Simulation summary

With r2SCANh, we obtain for VCu2CsSe4 (Ama2) a calculated Eg of 1.73 eV.

With r2SCAN+rVV10, we obtain for NiC4O4 (Pa-3) a formation enthalpy of -0.66 eV per atom.

Calculations on β-SnS (Cmcm) with DFT (r2SCAN) yield a high-frequency dielectric constant ε∞ (r2SCAN) of 16.59. Measurements on SnS (Pnma) find an electronic permittivity of 14 (single crystal, along c, 300 K, oscillator fit to polarised far-infrared reflectivity).

Calculations on rhombohedral CeBaO3 with hybrid DFT (HSE06) yield a calculated Eg of 4.13 eV. Measurements on CeBaO3 (perovskite, Pnma) find a band gap of 3.2 eV.